Simulation summary

* Pd8Be7 [Pm-3m, #221]: DFT-r2SCAN bulk modulus 181 GPa
* MnPdPt2 [P4/mmm, #123]: DFT-r2SCAN bulk modulus 201 GPa
* NiPdO3 [R-3]: r2SCAN+U bulk modulus 200 GPa
* Mn3Fe8O16 [P2, #3]: r2SCAN+U bulk modulus 171 GPa
* ZnMoO3 [C2/c, #15]: r2SCAN+U bulk modulus 208 GPa
* SnGe7P16 [P2/m, #10]: DFT-r2SCAN bulk modulus 18 GPa
* LiAlGe2As4 [I-4, #82]: r2SCAN+rVV10 bulk modulus 61 GPa
* barium monoferrite (BaFe2S4) [I4/m, #87]: DFT-r2SCAN bulk modulus 31 GPa
* zinc blende beryllium sulfide [F-43m, #216]: r2SCAN+rVV10 bulk modulus 99 GPa; vs experiment: bulk modulus = 105 GPa
* MnFeB2 [Pmmn, #59]: DFT-PBEsol bulk modulus 289 GPa
* NiFe2O4 (nickel ferrite) [C2/m, #12]: r2SCAN+U bulk modulus 194 GPa; vs experiment: NiFe2O4 (Fd-3m): bulk modulus = 198.2 GPa
* SrN2 (strontium diazenide) [C2/c, #15]: DFT-r2SCAN bulk modulus 67 GPa; vs experiment: SrN2 (I4/mmm): bulk modulus = 78 GPa (298 K, synchrotron powder XRD in a diamond-anvil cell)
* NaSbTe2 [R-3m, #166]: r2SCAN+rVV10 bulk modulus 34 GPa
* Hg6SiPo4S4 [F-43m, #216]: r2SCAN+rVV10 bulk modulus 25 GPa
* Fe2CoNi3B3 [Fmmm]: DFT-r2SCAN bulk modulus 259 GPa
* AlSbO4 (aluminum antimonate) [P-421m, #113]: r2SCAN+rVV10 bulk modulus 227 GPa
* Co2GaGe [Fm-3m, #225]: DFT-r2SCAN bulk modulus 182 GPa
* Mn2InWO6 [P1, #1]: r2SCAN+U bulk modulus 174 GPa
* Hf3Se [Cmcm]: DFT-r2SCAN bulk modulus 128 GPa
* ThN (thorium mononitride) [P63/mmc, #194]: DFT-r2SCAN bulk modulus 156 GPa; vs experiment: ThN (Fm-3m): bulk modulus = 175 GPa (298 K)
* AlOsO4 [C2/m, #12]: DFT-r2SCAN bulk modulus 231 GPa
* Fe3NiP2 [Pmc21, #26]: DFT-r2SCAN bulk modulus 178 GPa
* CaLuAgTe3 [R3m]: r2SCAN+rVV10 bulk modulus 47 GPa
* NaAgFe2S4 [Pc]: DFT-r2SCAN bulk modulus 52 GPa
* Pd2PtCuHg2 [P4mm]: DFT-r2SCAN bulk modulus 152 GPa
* InGaSe2 [Pm, #6]: r2SCAN+rVV10 bulk modulus 29 GPa
* LiZn3Sc2S6 [P3m1, #156]: r2SCAN+rVV10 bulk modulus 74 GPa
* MgCrC [Pbcm]: DFT-r2SCAN bulk modulus 129 GPa
* In23C40F37 [P1, #1], non-spin-polarized: r2SCAN+rVV10 bulk modulus 64 GPa
* CaCl2F8 [P4/mcc]: r2SCAN+rVV10 bulk modulus 21 GPa
* Re5B7 [P63/mmc]: DFT-r2SCAN bulk modulus 345 GPa
* Fe4Ir [I4/m]: DFT-r2SCAN bulk modulus 206 GPa